DFT results

Janus SnSSe in P3m1, sheet, 2 layers by HSE06@PBE (remark: doubtful) -> E_vac − E_CBM 5.4 eV
CoAgCu in P3m1, (11-20) surface, 6.6 Å film by GGA-PBEsol (remark: not the ground state) -> specific surface energy 1.5 J/m2
C49 TiSi2, (001) face, 5.4 Å thick film by GGA-PBE -> mean distance to the closest neighbouring atom 2.492 Å, film thickness t from the outermost nuclear positions 3.784 Å, shortest interatomic distance d_min 2.377 Å
orthorhombic MoSeTe in Pnma, no. 62, two-dimensional (2D) nanosheet, 1L nanosheet by rVV10 -> E_vac − E_CBM 3.9 eV
Hf4SeS3Te4, sheet by PET-OMAD-S (machine-learned potential) (remark: doubtful: the cell and its end members may not have kept one structure) -> mixing energy relative to isostructural HfSeTe and HfSTe sheets -0.776 meV/atom
YSc2GaN4 in P1 by r²SCAN -> V/N 12 A^3/atom
trigonal HfSSe in P3m1, no. 156 by PBE+D3(BJ) -> a 3.662 Å, unit-cell parameter c 5.933 Å, crystallographic density Dx 6.977 g/cc, mean distance to the closest neighbouring atom 2.583 Å, mean spacing of neighbouring layers 5.933 Å
Mg4HfTiO8 in C2/m, neutral Ti-on-Mg antisite (4-fold site), 28-atom cell by r²SCAN -> maximum spin magnetic moment on a single atom 0.585 μ_B
monoclinic YSc2InN4 in C2/m, no. 12, (010) face, 8.2 Å thick film by GGA-PBEsol -> mean distance to the closest neighbouring atom 2.151 Å, film thickness t from the outermost nuclear positions 6.579 Å, shortest interatomic distance d_min 2.039 Å
alpha-GeSe in Pnma, sheet, 3 layers by rev-vdW-DF2 -> E_vac − E_VBM 4.7 eV; vs experiment: GeSe (orthorhombic (GeS-type, Pnma)): ionisation energy 5.47 eV (photoemission)
2H-WTe2, two-dimensional (2D) nanosheet, thickness of 2 layers by LDA (VWN) -> calculated band gap 1.0 eV; vs experiment: WTe2 (1T', 6-layer polytype): band gap 0.06 eV (quantum spin Hall monolayer on bilayer graphene/6H-SiC, ARPES)
orthorhombic ordered Hf0.75Ti0.25O2 in Fmm2, no. 42, Ta substitutional on Hf (4-fold site), 1-in-6 replacement by r²SCAN -> net spin magnetic moment per cell 1 μ_B, maximum spin magnetic moment on a single atom 0.442 μ_B
3R-MoSSe in R3m, sheet, 4 layers by PBE+D3(BJ) -> mean distance to the closest neighbouring atom 2.445 Å, out-of-plane distance between the outermost atoms 21.87 Å, mean spacing of neighbouring layers 6.209 Å
WSe2, P substitutional on Se in a sheet, biaxially strained in plane by +1%, doped at 1 in 24 by GGA-PBE -> a 3.355 Å, out-of-plane distance between the outermost atoms 3.402 Å, ⟨d⟩ from the doped site to its 3 NNs 2.451 Å, relative change in area per atom 0.000 %
cubic TiO2 in Fd-3m, no. 227, Ge substitutional on Ti, 1-in-8 replacement by GGA-PBE -> a 8.357 Å, ⟨d⟩ from the doped site to its 4 NNs 1.754 Å, volumetric strain based on volume per atom -1.646 %
tetragonal Zr2Rh in I4/mcm, no. 140, (101) face, 4.2 Å thick film by r²SCAN -> calculated band gap 0.0 eV; vs experiment: bulk Zr2Rh (I4/mcm): band gap 0 eV (a metal, no gap)